Calculated properties

Compound & Space group & Method & Result & measured \\
\hline
Sr2AgGa4Sn3 intermetallic & P-4m2, tetragonal & r2SCAN meta-GGA & colour parameter L* 81; CIELAB red-green coordinate a* 2; CIELAB b* (+ yellow, − blue) 1; CIE 1976 a,b chroma 2 & - \\
radium scandium uranium oxide Ra2ScUO6 & Fm-3m, cubic & r2SCAN+U & oxygen 2p occupation number per atom 4.9; occupied O 2p band centre relative to the VBM -2.72 eV & - \\
Sr4Mg3In & P4/mmm & r2SCAN meta-GGA & spectral width of the hyperbolic regime 0.00 eV; mean ε2 over 800–2500 nm (interband only, no Drude term) 20 & - \\
SrMg11Pd & C2/m & r2SCAN meta-GGA & Pd quadrupolar coupling magnitude 25.9 MHz; highest Pd NQR frequency 7.11 MHz & - \\
lanthanum gallium oxide La3GaO & P4/mmm, tetragonal & r2SCAN meta-GGA & abs. cross section per particle volume (small sphere in water, 400–700 nm) 21 μm²/μm³; abs. cross section per particle volume (small sphere in water, 700–1350 nm) 5.2 μm²/μm³ & - \\
potassium barium tin telluride K2BaSnTe4 & I-42m, tetragonal & r2SCAN+rVV10 & Ba quadrupolar coupling magnitude 47.7 MHz; highest Ba NQR frequency 23.9 MHz; zz component of the Sn electric-field-gradient tensor in its principal axis system 0.41 ×10²¹ V/m²; η of the EFG at Sn 0.00; zz component of the Te electric-field-gradient tensor in its principal axis system 54.6 ×10²¹ V/m²; η of the EFG at Te 0.16 & - \\
TlIn2PuI6 & R3 & r2SCAN+U & depth of the other spin channel's band edge below the valence band maximum 0.05 eV; opposite-spin CBM relative to the overall CBM 1.74 eV & - \\
yttrium tantalum oxide Y10Ta4O25 & Pm, monoclinic & r2SCAN meta-GGA & mean Y Bader volume 12.5 Å^3; mean Ta Bader volume 9.1 Å^3; mean O Bader volume 13.9 Å^3 & - \\
C6H8N2O2 & P-1, triclinic & r2SCAN+rVV10 & electron density-of-states effective mass 7.9 m_e; CB effective density of states at 300 K 5.6e+20 per cm³; energy offset of the second conduction band from the first 0.03 eV; effective mass (holes) 4.3 m_e; m*_DOS,h 5.2 m_e; effective valence band density of states (300 K) 3e+20 per cm³ & - \\
C8H5NiS3Se2 & P2_1, monoclinic & r2SCAN+rVV10 & effective mass mn* for electrons 10° away from [101] 8.4 m_e; b-axis electron effective mass 16 m_e; effective mass mn* for electrons 26° away from [10−1] 19 m_e & - \\
bismuth gallium sulfide Bi3GaS6 & Cmc2_1, orthorhombic & r2SCAN+rVV10 & average Bader charge of Bi 1.44 e; average Bader charge of Ga 1.30 e; average Bader charge of S -0.94 e & - \\
zinc iron iridium oxide Zn2FeIrO6 & P2_1/c, monoclinic & r2SCAN+U & nearest-neighbour Ir–O distance 1.92 Å; nearest-neighbour Fe–O distance 1.95 Å; nearest-neighbour Zn–O distance 1.99 Å & - \\
ZrTiCo2 intermetallic & Fm-3m, cubic & r2SCAN meta-GGA & volume magnetization μ0M 0.36 T; DOS spin polarization at EF 54 % & - \\
EuNiIn2 intermetallic & Cmcm, orthorhombic & r2SCAN meta-GGA & bare plasma frequency ωpl 3.72 eV; Fermi velocity vF (rms) 4.08 ×10⁵ m/s; ρ0 × λ 16.2 ×10⁻¹⁶ Ω m²; smallest principal plasma frequency 3.39 eV; maximum plasma frequency 3.98 eV; ρλ along the most favorable axis 15.0 ×10⁻¹⁶ Ω m² & - \\
silver scandium telluride AgScTe2 & P-42_1m, tetragonal & r2SCAN+rVV10 & E(VB) − E(VB−1) 0.16 eV & - \\
rubidium palladium indium chloride RbPdInCl6 & P312, trigonal & r2SCAN+rVV10 & energy separation to the next valence band of the same spin 0.00 eV & - \\
C20H15N3O2 & P-1, triclinic & r2SCAN+rVV10 & nearest-neighbour H–N distance 1.02 Å; nearest-neighbour C–H distance 1.08 Å; nearest-neighbour C–O distance 1.23 Å; nearest-neighbour C–N distance 1.32 Å; shortest C–C distance 1.37 Å & - \\
MgNiIr4Ga2 intermetallic & P4/mmm, tetragonal & r2SCAN meta-GGA & bandgap calculated with spin–orbit coupling (SOC) 0.00 eV & - \\
Fe2TiSn intermetallic & P4/mmm, tetragonal & r2SCAN meta-GGA & atomic volume 15.4 Å3/atom & Fe2TiSn (Fm-3m): volume 13.96 Å³/atom (diffraction) \\
Zn2Ga5Sn intermetallic & Immm, orthorhombic & r2SCAN meta-GGA & imaginary part of the dielectric constant due to interband transitions at 0.5 eV 215; imaginary part of the dielectric constant due to interband transitions at 0.75 eV 143; imaginary part of the dielectric constant due to interband transitions at 1 eV 101; imaginary part of the dielectric constant due to interband transitions at 1.25 eV 73; imaginary part of the dielectric constant due to interband transitions at 1.5 eV 56; imaginary part of the dielectric constant due to interband transitions at 2 eV 28 & - \\
scandium iridium germanide Sc3IrGe3 & Cmcm, orthorhombic & r2SCAN meta-GGA & average Bader charge of Sc 1.53 e; average Bader charge of Ir -1.52 e; average Bader charge of Ge -1.03 e & - \\
NbNi6Ga intermetallic & P-6m2, hexagonal & r2SCAN meta-GGA & Ga quadrupolar coupling magnitude 2.46 MHz; highest Ga NQR frequency 1.23 MHz & - \\
La4GeBi2Se & P2/m, monoclinic & r2SCAN+rVV10 & real part of the dielectric function at 633 nm 6.4; imaginary part of the dielectric function at 633 nm 7.9 & - \\
Ca2DyUO6 & R3 & r2SCAN+U & electron density-of-states effective mass 7.7 m_e; CB effective density of states at 300 K 5.4e+20 per cm³; energy distance to the next-lowest conduction band with the same spin orientation 0.00 eV; separation between Ec↑ and Ec↓ 0.20 eV; m*_DOS,h 38 m_e; effective valence band density of states (300 K) 5.8e+21 per cm³ & - \\